Simulation summary

DFT-r2SCAN predicts that Fe3 Mn1 Ni1 Pt1 (Pmm2, No. 25) (7.5 GPa) has a near-Fermi-level density of states (DOS, window half-width ≈ 0.2 eV) of 0.440 states/eV per atom, a spin polarisation in the vicinity of the Fermi level of -35.28 % and a maximum site-projected spin moment of 3.556 μ_B.
DFT-HSE06 predicts that Sn (Cmcm, No. 63) (+1.5% equibiaxial strain in (001)) (remark: doubtful: the k-points may have missed a band edge, or a crossing of bands) has a calculated band gap Eg of 0.36 eV. Experiment gives unstrained Sn (Fd-3m) a band gap of 0 eV (at an unstated temperature).
DFT-HSE06 gives Ga6 In1 P4 Sb3 (Cm, No. 8) (uniaxial strain ε = +1% along [010]) a calculated smallest direct gap of 0.801 eV and a median energy of optical excitations of 4.264 eV.
DFT-r2SCAN gives Ga1 Mn2 Ta1 (Fm-3m, No. 225) an elastic stiffness c12 of 94.53 GPa, an elastic stiffness c44 of 98.37 GPa, a maximum site-projected spin moment of 3.168 μ_B, a Hill-averaged Poisson ratio of 0.274, a longitudinal acoustic velocity (polycrystalline average) of 4.349 km s⁻¹ and a transverse elastic wave velocity in the polycrystal of 2.425 km s⁻¹.
SevenNet-0 (machine-learned potential) predicts that Hf2Zr6ON (Fm-3m) (+1% uniaxial strain along [110]) has an atomic volume of 18.8 Å³ per atom.
rev-vdW-DF2 predicts that Hf2TiSe4Te2 (Cm) has an atomic volume of 25.7 Å³ per atom.
DFT-PBEsol predicts that InAl4P4As (R3m) has a reciprocal of the direction-averaged inverse hole effective mass of 0.333 m₀.
r²SCAN0 gives V2OH2F2 (C2/c) a maximum site-projected spin moment of 1.968 μ_B.
PET-OMat-S (machine-learned potential) gives Hg5 Se5 Te1 Zn1 (P3, No. 143) a lowest zone-centre optic mode frequency (negative when imaginary) of 19.87 cm⁻¹.
MN15 predicts that ordered Sn0.25Si0.75 (P-4m2, No. 115) has a calculated band gap Eg of 1.79 eV.
PET-OMAD-S (machine-learned potential) gives Al3 As1 Ga1 Sb3 (P3m1, No. 156) an elastic stiffness c44 of 24.73 GPa, a Hill-averaged Poisson ratio of 0.274, a theoretical Vickers hardness (Hv, empirical model) of 4.259 GPa, a longitudinal acoustic velocity (polycrystalline average) of 4.508 km s⁻¹, a transverse elastic wave velocity in the polycrystal of 2.516 km s⁻¹ and a Debye temperature from elastic constants of 276.2 K.
DD-RSH-CAM gives Ca2 O6 Sc1 Ta1 (Fm-3m, No. 225) a calculated band gap Eg of 5.89 eV.